DFT results

Formula & Space group & System & Functional & Remark & Result & observed \\
\hline
Ca4N2ClI & P-6m2 & -3% uniaxial strain along [11-20] & GW (G0W0@r²SCAN) & - & calculated smallest direct gap 3.810 eV & - \\
AgCa2GaSe4 & I-42m & - & hybrid DFT (HSE06) & - & calculated smallest direct gap 2.597 eV; hole mass (harmonic mean over directions) 2.097 m_e & - \\
tin(IV) sulfide & P21/c & - & TPSSh & - & calculated smallest direct gap 2.611 eV & SnS2 (CdI2 type (C6), P-3m1): smallest direct gap 2.88 eV (direct transition, optical absorption) \\
ordered Mg0.25Zn0.75Te & R3m & - & DFT (r2SCAN) & - & calculated smallest direct gap 1.839 eV & Mg0.25Zn0.75Te (alloy, F-43m): band gap 2.4 eV (UV-vis-NIR transmittance) \\
strontium copper telluride SrCu2Te2 & I4/mmm & +2.4% uniaxial strain along [100], other dimensions held & hybrid DFT (HSE06) & - & calculated smallest direct gap 1.206 eV; energy relative to the unstrained cell 4.189 meV/atom; uniaxial stress, positive in tension 2.213 GPa & - \\
sodium diselenide & C2/m & - & B1WC & - & calculated smallest direct gap 1.790 eV & - \\
ZrPtSSe3 & P3m1 & - & HSE06+D3(BJ) & - & calculated smallest direct gap 1.349 eV & - \\
YGaAl2N4 & Pmm2 & +2.4% uniaxial strain along [010] & DD-r²SCANH & - & calculated smallest direct gap 4.115 eV & - \\
γ-triphosphorus pentanitride & - & at 8 GPa & DFT (LDA) & - & calculated smallest direct gap 3.157 eV & - \\
LiLa2CuO2S2 & P-4m2 & - & hybrid DFT (HSE06) & - & calculated smallest direct gap 3.364 eV & - \\
Sn5S2SeTe2 & C2/m & on the lattice of Pb5S2SeTe2 & hybrid DFT (HSE06) & - & calculated smallest direct gap 0.327 eV & - \\
zinc-blende cadmium selenide & - & -2.4% uniaxial strain along [111], other dimensions held & hybrid DFT (HSE06) & - & calculated smallest direct gap 1.493 eV & unstrained CdSe (zincblende, F-43m): band gap 1.7 eV (300 K) \\
CSbO3 & R-3m & - & Hartree-Fock & - & calculated smallest direct gap 8.514 eV & - \\
calcium magnesium tantalum nitride CaMg3Ta2N6 & P1 & - & DFT (r2SCAN) & - & calculated smallest direct gap 3.509 eV & - \\
zinc aluminum tin nitride ZnAl2SnN4 & I-4 & - & DFT (LDA) & - & calculated smallest direct gap 1.837 eV & - \\
CdBe3S3Se & Pmm2 & - & DD-RSH-CAM & - & calculated smallest direct gap 4.217 eV & - \\
ordered BeZn2STe0.5Se1.5 & C2 & - & DFT (PBEsol) & - & calculated smallest direct gap 1.677 eV & - \\
ordered RbAl0.25Ga0.75Si0.5Ge0.5 & Imm2 & +1.6% uniaxial strain along [001] & r²SCAN50 & doubtful: the k-mesh, or the interpolation on it, may be too coarse & calculated smallest direct gap 2.308 eV & - \\
mercury lead fluoride HgPbF6 & R-3 & - & hybrid DFT (HSE06) & - & calculated smallest direct gap 2.956 eV & - \\
ordered ZnS0.6Se0.2Te0.2 & R3m & -1.5% biaxial strain in the (10-10) plane & HSE12s & - & calculated smallest direct gap 1.236 eV; energy relative to the unstrained cell 3.877 meV/atom; mean in-plane stress, positive in tension -1.879 GPa & - \\
Au3VS3Se & R3m & - & DSH & - & calculated smallest direct gap 2.036 eV & - \\
lanthanum yttrium oxide La5YO9 & P31m & - & r²SCAN0 & - & calculated smallest direct gap 6.425 eV & - \\
ordered Rb0.5K0.5BrF & Cmcm & +3% biaxial strain in the (100) plane & hybrid DFT (HSE06) & - & calculated smallest direct gap 3.295 eV & - \\
AlAsS3Se & P1 & - & hybrid DFT (HSE06) & - & calculated smallest direct gap 2.545 eV & - \\
silver yttrium oxide AgYO2 & P63/mmc & - & DD-r²SCANH & - & calculated smallest direct gap 3.893 eV & - \\
indium aluminum arsenide In6AlAs7 & I-4m2 & on the lattice of In6AlP7 & AM05 & - & calculated smallest direct gap 0.603 eV & - \\
cesium gold selenide CsAuSe3 & C2/c & +3.6% shear strain between [001] and [010] & DD-r²SCANH & - & calculated smallest direct gap 1.992 eV & - \\
AgCuCdSiTe4 & I-4 & - & OFR2 & - & calculated smallest direct gap 0.448 eV & - \\
ordered K2Se0.5Te0.5 & P4/mmm & - & DFT (r2SCAN) & - & calculated smallest direct gap 2.484 eV & - \\
In2Se2S & Cm & - & evGW0@r²SCAN & - & calculated smallest direct gap 1.887 eV & - \\
ordered Cd0.5Mg0.5Se0.25Te0.75 & R3m & - & GW (G0W0@r²SCAN) & - & calculated smallest direct gap 2.229 eV & - \\
sodium strontium tin sulfide Na2SrSnS4 & I-42m & - & LDA+SOC & - & calculated smallest direct gap 2.304 eV & Na2SrSnS4 (trigonal, R3c): band gap 3.12 eV \\